First-principles data

Q: What does r²SCAN give for Sc2Pd in Fd-3m?
A: The bulk modulus is 95 GPa.

Q: What does r²SCAN give for Zr3TiO in Pm-3m, no. 221?
A: The formation energy is -1.16 eV per atom.

Q: What does r2SCAN+U give for Li16Mn7WTe8O48 in P1?
A: The bulk modulus is 150 GPa.

Task: estimate the r²SCAN result for GdAl2Ge2 in P-3m1, no. 164.
Answer: formation energy -0.48 eV per atom

Task: estimate the a hydrogen-like model (on r2SCAN's band mass) result for copper in an interstitial position (Cu(i)) in Ag2ZnIn2S5 in Cm, no. 8 (remark: a hydrogen-like estimate).
Answer: defect's donor level, below the conduction-band bottom 0.02 eV and defect's deepest level, from the nearer band edge 0.02 eV

Task: estimate the r²SCAN result for the (11-24) facet of MgPdSi in P63/mmc, no. 194 (remark: perhaps lowered by a distortion).
Answer: surface energy 0.83 J/m²

Q: What does r²SCAN give for a neutral oxygen vacancy defect (VO) in BaLa4Ti4O15 in P3c1, no. 158?
A: The change of the net moment by a vacancy is 1.91 μB.

Q: What does r2SCAN+rVV10 give for La2WO4(TeO3)2 in C2/c, no. 15?
A: The density is 6.69 g/cm³, the energy above competing phases is -6 meV/atom and the cohesive energy is 5.85 eV/atom.

Task: estimate the r²SCAN result for CoSi26C27 in F-43m.
Answer: bulk modulus 224 GPa

Q: What does r2SCAN+rVV10 give for Pb3Sb2Te2S4 in R-3m, no. 166?
A: The volume is 27.9 Å³ per atom.

Task: estimate the r²SCAN result for CaIrCu in Imma.
Answer: density 9.59 g/cm³, energy above competing phases -10 meV/atom, cohesive energy 4.74 eV/atom and states at Fermi level 0.57 per eV per atom

Task: estimate the r²SCAN result for ZrTiZnN in Cmcm, no. 63.
Answer: bulk modulus 162 GPa

Task: estimate the DD-RSH-CAM with spin-orbit coupling result for Sn2(BF4)F3 in P21/c, no. 14.
Answer: computed band gap 7.46 eV

Q: What does r²SCAN give for Ti2BeSi2 in P4/mbm, no. 127?
A: The volume is 13.8 Å³ per atom.

Task: estimate the r²SCAN result for a neutral scandium vacancy defect (VSc) in ScMoO4 in Pbcn, no. 60 (Sc-rich).
Answer: formation energy 6.86 eV

Q: What does r²SCAN give for a neutral Cu vacancy in Cu9Ag in Pmmm (Cu-rich)?
A: The formation energy is 0.75 eV.

Q: What does HSE give for HgIn2O4 in Fd-3m, no. 227?
A: The computed band gap is 1.62 eV.

Q: What does r2SCAN+U ΔSCF, scaled to measurement give for rhombohedral gadolinium oxyfluoride?
A: The estimated energy of Ce³⁺'s lowest 4f-5d absorption is 3.40 eV.

Q: What does r²SCAN give for Fe4Al in I4/m, no. 87?
A: The density is 6.83 g/cm³, the energy above competing phases is 68 meV/atom, the cohesive energy is 4.54 eV/atom and the states at Fermi level is 0.64 per eV per atom.

Q: What does RPBE give for the (110) facet of Gd3Ni6Sn2 in Im-3m, no. 229?
A: The adsorption energy of O by RPBE is -2.489 eV.

Task: estimate the r2SCAN+rVV10 result for Cu2CdSiSe3S in Cm, no. 8.
Answer: energy of the cheapest swap of two unlike atoms 0.39 eV

Q: What does a fit to the RPA's screening (on r2SCAN's bands) give for TmBiO3 in R3c, no. 161?
A: The inverse range of the screening is 1.33 Å⁻¹.

Task: estimate the r²SCAN result for Bi8Al7Cr(BO3)16 in P1.
Answer: formation energy -2.41 eV per atom

In experiments on ZnPo (F-43m), the volume is 31.39 Å³/atom (diffraction).
Task: estimate the HSE result for ZnPo in F-43m.
Answer: volume 32.1 Å³ per atom

Q: What does r²SCAN give for BaSiN2 in Cmce, no. 64?
A: The bulk modulus is 103 GPa.

Q: What does r²SCAN give for Ti2CN in R-3m, no. 166?
A: The bulk modulus is 281 GPa.

Task: estimate the r2SCAN, averaged at 300 K, over all directions result for Ca2Ge3O8 in C2/m.
Answer: mean hole mass 4.21 mₑ

Task: estimate the r²SCAN result for ScWN3 in C2/c.
Answer: magnetic moment 0.00 μB per atom

Q: What does r²SCAN give for Ce3Cu4Si4 in Immm, no. 71?
A: The formation energy is -0.63 eV per atom.

Q: What does r2SCAN+rVV10 give for Ca2SbH in P4/nmm, no. 129?
A: The volume is 22.5 Å³ per atom.

Task: estimate the r²SCAN result for the (10-1) facet of Fe3Al3Sn2 in P-1, no. 2.
Answer: work function 4.39 eV

Q: What does r²SCAN give for the (13-4) facet of CaHg7Zn8S16 in P1, no. 1?
A: The surface energy is 0.31 J/m².